Computed values

MgZn<sub>2</sub>O<sub>3</sub>(100) in #12 (film 4.5 angstroms in thickness) was studied in PBE+D3(BJ), where its vacuum work function equals 4.2 eV.

Within RPBE, a (0001)-oriented slab of ordered In<sub>0.25</sub>Al<sub>0.75</sub> (thickness of about 8 Å, with substitution of the outermost In by Cd) (remark: doubtful) is found to have a vacuum work function of 3.9 eV.

Within PBEsol+D3(BJ), Sb-site Si (site 3 of 4) in a sheet of Sb<sub>6</sub>SSe<sub>4</sub>Te<sub>4</sub> (16.7% Si-doped) (remark: doubtful) is found to have a vacuum work function of 4.6 eV.

Within WC, the (100) surface of tetragonal BaNi2As2 in I4/mmm (8.2 Å film) is found to have a vacuum work function of 3.7 eV.

A (0001)-oriented slab of Ag (metallic silver) (thickness of about 7 Å, with substitution of the outermost Ag by Pd) was studied in DFT-PBEsol, where its vacuum work function equals 5.4 eV.

Within DFT (r2SCAN), the (110) surface plane of SrB<sub>6</sub> (strontium boride) in #221 (film 11.8 angstroms in thickness) is found to have a vacuum work function of 4.9 eV. In experiments on SrB6 (Pm-3m), the work function is 2.67 eV (thermionic emitter).

MoIr(10-10) in #166 (film 6.3 angstroms in thickness) was studied in RPBE, where its vacuum work function equals 4.5 eV.

A nanosheet of NbW<sub>3</sub>S<sub>8</sub> in #8 (2-layer) was studied in r2SCAN+D3(BJ), where its vacuum work function equals 6.0 eV.

Within DFT-PBEsol, PtAu(11-20) in #166 (film 4.2 angstroms in thickness) is found to have a vacuum work function of 5.2 eV.

Within DFT (r2SCAN), Mg<sub>4</sub>Ni<sub>3</sub>(001) in #12 (film 5.3 angstroms in thickness) is found to have a vacuum work function of 4.0 eV.

Within DFT-PBEsol, NbPt<sub>2</sub>Al<sub>3</sub>(110) in #26 (film 11.2 angstroms in thickness) is found to have a vacuum work function of 4.6 eV.

Within DFT-PBEsol, Hg<sub>2</sub>P<sub>3</sub>Cl(001) in #15 (film 15.0 angstroms in thickness) is found to have a vacuum work function of 5.4 eV.

The (11-20) surface plane of PtTe<sub>2</sub> (platinum ditelluride) in #164 (film 6.1 angstroms in thickness) was studied in DFT-PBEsol, where its vacuum work function equals 5.0 eV. Experimentally, PtTe2 (1T, P-3m1) has a work function of 4.65 eV (single crystal, (001) face, ultraviolet photoelectron spectroscopy).

Within WC, Ti<sub>2</sub>CN(11-20) in #166 (film 4.5 angstroms in thickness) is found to have a vacuum work function of 3.6 eV.

Within r2SCAN+rVV10, antifluorite diiridium phosphide(111) (film 12.9 angstroms in thickness) is found to have a vacuum work function of 5.1 eV.

ScHf<sub>5</sub>(10-10) in #189 (film 19.1 angstroms in thickness) was studied in DFT (r2SCAN), where its vacuum work function equals 3.3 eV.

WMoN(110) in #10 (film 4.9 angstroms in thickness) was studied in DFT-PBE, where its vacuum work function equals 4.6 eV.

The (001) surface plane of white tin (elemental tin) (film 11.1 angstroms in thickness) was studied in DFT (LDA), where its vacuum work function equals 4.4 eV. In experiments on Sn (β (white), I41/amd), the work function is 4.42 eV (photoelectric).

Within WC, NiAgAl<sub>2</sub>(11-20) in #166 (film 8.4 angstroms in thickness) is found to have a vacuum work function of 4.1 eV.

LuIn<sub>3</sub>(111) in #221 (film 10.4 angstroms in thickness) was studied in revPBE+D3(BJ), where its vacuum work function equals 3.9 eV.

The (100) surface of ZrGe in Pnma (10.6 Å film) was studied in DFT-PBE, where its vacuum work function equals 2.8 eV.

Within DFT-PBE, the (100) surface of rutile VO2 in P42/mnm (11.3 Å film) is found to have a vacuum work function of 5.7 eV. In the lab, VO2 (P21/c) shows a work function of 4.81 eV.

Within RPBE, the (010) surface of TiMoCo in Ima2 (11.7 Å film) is found to have a vacuum work function of 3.5 eV.

TiSi2-type titanium digermanide(001) (film 6.6 angstroms in thickness) was studied in DFT (r2SCAN), where its vacuum work function equals 4.2 eV.